Calculated properties

Ga₅AlN₆ in P3m1, No. 156, +1% uniaxial strain along [11-20] | GLLB-SC | reciprocal of the direction-averaged inverse hole effective mass: 0.578 m0
PtPdNi₂ in I4/mmm, No. 139 | DFT (LDA) | net magnetic moment μ: 0.52 μB/atom
Al₂BN₃ in P3m1, No. 156, at 8 GPa | DFT-r2SCAN | reciprocal of the direction-averaged inverse hole effective mass: 0.822 m0
LaRhAs in I4₁md, No. 109, +3% uniaxial strain along [110] | DFT-PBEsol | mean atomic volume: 21.6 Å³/atom [experiment: unstrained LaRhAs (I41md): volume = 21.84 Å³/atom (diffraction)]